First-principles data

compound  space group  system  functional  remark  net spin moment [Bohr magnetons per atom]  expt.
Co3Ni7  #38  under uniaxial strain of +2% in the [100] direction, other dimensions fixed  DFT-r2SCAN  -  1.05  -
Fe2Pt3Pd7  #12  +5.4% shear deformation between [010] and [100]  mTASK  -  0.83  -
C10H2CuF12O4  #2  -  DFT (LDA)  -  0.03  -
MnRhNiIn  #47  -  DFT-HSE06  -  1.23  -
TiNbAu8  #83  -  DFT-HSE06  -  0.14  -
Fe4Pt3Pd2  #12  -  BEEF-vdW  -  1.51  -
MnPt7  #139  -  LDA (VWN)  -  0.53  -
Ni3Pd  #139  -  HSE12s  doubtful: the run may have ended in a false, metastable or unconverged electronic or spin state  0.85  Ni0.75Pd0.25 (alloy, Fm-3m): saturation moment per atom 0.59 μB
ReCoGe  #189  -  DFT-PBEsol  -  0.14  -
Ca2MnCl6  #148  -  DFT-HSE06  -  0.56  -
Ba2Fe2O7  Fd-3m  on the lattice of Ba2Ru2O7  DFT-r2SCAN  doubtful: the cells may be in different spin or electronic states, so their differences needn't come from the stated change  0.55  -
Cs3RhO4  I4/mmm  -  AM05  -  0.25  -
La5V2O12  #12  spins antiparallel between neighbouring (110) planes  DFT-r2SCAN  -  0.05  -
Hf4VSSe9  #156  -  r2SCAN+D3(BJ)  -  0.07  -
tetragonal BaCoS2  -  -  DFT-r2SCAN  -  0.55  -
Y2TiCoSi2  P-4m2  -  PBEsol+SOC  -  0.16  -
SnZrVTe6  Cm  -  r2SCAN+rVV10  -  0.16  -
TiIn2AlO6  #146  -  DFT-r2SCAN  -  0.09  -
D022 VPt3  -  -  DFT-r2SCAN  -  0.26  saturation moment per atom 0.025 μB (4.2 K, high-field magnetization to 150 kOe)
C6H6Cl6FeO9Ru2  P-1  at 1 GPa  DFT-HSE06  -  0.13  -
RhCo6Pt  #123  -  r2SCAN-L  -  1.50  -
Mn2Fe5Pd3  #10  -  DFT-HSE06  -  2.54  -
Mn3AlTe6  Pm  at 1.5 GPa  DFT-r2SCAN  -  1.15  -
GdPt3Ge  #99  at the lattice parameters of ScPt3Ge  PBEsol+U  -  1.42  -
CsGdS2  R-3m  -  DFT-r2SCAN  -  1.75  -
UPdAs2  #129  -  PBEsol+U+SOC  -  0.24  -
FeAg3F7  #65  -  TPSS  -  0.36  -
NdMgPO  #166  -  HLE16  -  0.75  -
C10H24N2NiO6  #5  -  r2SCAN+SOC  -  0.05  -
FeNi2Au  R-3m  +1.5% biaxial strain in the (0001) plane  DFT (LDA)  -  1.03  -
FePt6Ni  #123  -  DFT-r2SCAN  -  0.00  -
GdMnRuSn2  I-4m2  -  DFT-PBEsol  -  0.81  -